First-principles data

| formula | space group | system | method | result | experimental value |
|---|---|---|---|---|---|
| cerium ruthenium antimonide (CeRu4Sb12) | Im-3 | - | PBE+D3 | bulk modulus 106 GPa | bulk modulus 96.6 GPa (filled skutterudite, single crystal, 4.2 K, ultrasonic phase comparison) |
| antifluorite Li2Se | - | - | LAK | calculated band gap 3.9 eV | - |
| pyrite-type OsS2 | - | - | rev-vdW-DF2 | energy of formation -0.5 eV/atom | formation enthalpy -34.9 kcal/mol (298 K) |
| PbVO2(SeO3)F | Pbca | on the r2SCAN structure | r2SCAN0 | calculated least direct gap 4.97 eV | - |